* ordered Sc₀.₅In₀.₅N (space group R-3m, rhombohedral), +1.2% biaxial strain parallel to (10-10): DFT-PBEsol Voigt–Reuss–Hill shear modulus 102.5 GPa, VRH Young's modulus 258.8 GPa, energy relative to the unstrained structure 4.067 meV per atom, average in-plane stress (tensile positive) 4.545 GPa, Poisson's ratio νH in the Hill approximation 0.262
* EuGe2-type strontium digermanide: PET-OMAD-S (machine-learned potential) Voigt–Reuss–Hill shear modulus 26.14 GPa, VRH Young's modulus 66.20 GPa, elastic stiffness constant C11 88.71 GPa, elastic stiffness constant C12 29.50 GPa, elastic stiffness constant C13 34.44 GPa, elastic stiffness constant C33 57.67 GPa
* cubic mercuric fluoride: optB88-vdW Voigt–Reuss–Hill shear modulus 12.06 GPa, VRH Young's modulus 34.64 GPa, elastic stiffness constant C11 136.1 GPa, elastic stiffness constant C12 66.63 GPa, elastic stiffness constant C44 4.81 GPa
* AlBP₂ (space group P3m1, trigonal): DFT-PBEsol Voigt–Reuss–Hill shear modulus 71.51 GPa, VRH Young's modulus 175.8 GPa, elastic stiffness constant C11 200.1 GPa, elastic stiffness constant C12 48.88 GPa, elastic stiffness constant C13 46.80 GPa
* TiSiC2 (space group P-4m2): PET-MAD-S 1.6 (machine-learned potential) Voigt–Reuss–Hill shear modulus 81.91 GPa, VRH Young's modulus 214.8 GPa, elastic stiffness constant C11 359.5 GPa, elastic stiffness constant C12 71.16 GPa, elastic stiffness constant C13 142.1 GPa, elastic stiffness constant C33 276.3 GPa
* AlCu (space group P6₃/mmc, hexagonal): EAM (force field) (remark: doubtful: it relaxed to a cell whose proportions differ from the given one's by over 8%) Voigt–Reuss–Hill shear modulus 19.99 GPa, VRH Young's modulus 55.29 GPa, elastic stiffness constant C11 131.4 GPa, elastic stiffness constant C12 86.30 GPa, elastic stiffness constant C13 54.54 GPa, elastic stiffness constant C33 88.36 GPa [measured: AlCu (C2/m): Young's modulus = 155 GPa]
* ordered PbTe₀.₅Se₀.₅ (space group P4/mmm, tetragonal): PET-OMAD-S (machine-learned potential) Voigt–Reuss–Hill shear modulus 20.86 GPa, VRH Young's modulus 54.09 GPa, Poisson's ratio νH in the Hill approximation 0.296, longitudinal sound speed in the polycrystalline material 2.951 km s⁻¹, transverse sound velocity vt of the polycrystalline aggregate 1.587 km s⁻¹, elastic-constant Debye temperature TD 167.7 K
* LaIrSi3 (space group I4mm): PET-OMAD-S (machine-learned potential) Voigt–Reuss–Hill shear modulus 54.01 GPa, VRH Young's modulus 141.3 GPa, elastic stiffness constant C11 171.3 GPa, elastic stiffness constant C12 96.71 GPa, elastic stiffness constant C13 89.33 GPa, elastic stiffness constant C33 216.9 GPa
* Li2BrCl (space group P4/mmm): DFT-PBEsol Voigt–Reuss–Hill shear modulus 21.07 GPa, VRH Young's modulus 51.78 GPa, frequency of the highest optical mode at Γ in the computed cell 282.6 cm⁻¹, mixing enthalpy with respect to Fm-3m LiCl and Fm-3m LiBr 15.36 meV per atom, Poisson's ratio νH in the Hill approximation 0.229, longitudinal sound speed in the polycrystalline material 4.493 km s⁻¹
* YKS₂ (space group R-3m, rhombohedral), at 6 GPa: DFT-PBEsol Voigt–Reuss–Hill shear modulus 38.46 GPa, VRH Young's modulus 98.20 GPa, elastic stiffness constant C11 129.6 GPa, elastic stiffness constant C12 41.93 GPa, elastic stiffness constant C13 51.99 GPa
* RbO₃Br (space group R3m, rhombohedral): DFT-r2SCAN Voigt–Reuss–Hill shear modulus 14.78 GPa, VRH Young's modulus 36.65 GPa, elastic stiffness constant C11 48.04 GPa, elastic stiffness constant C12 14.41 GPa, elastic stiffness constant C13 15.15 GPa
* MoHfN₂ (space group P-6m2, hexagonal): SevenNet-0 (machine-learned potential) Voigt–Reuss–Hill shear modulus 107.7 GPa, VRH Young's modulus 298.1 GPa, elastic stiffness constant C11 562.5 GPa, elastic stiffness constant C12 294.9 GPa, elastic stiffness constant C13 335.3 GPa, elastic stiffness constant C33 875.0 GPa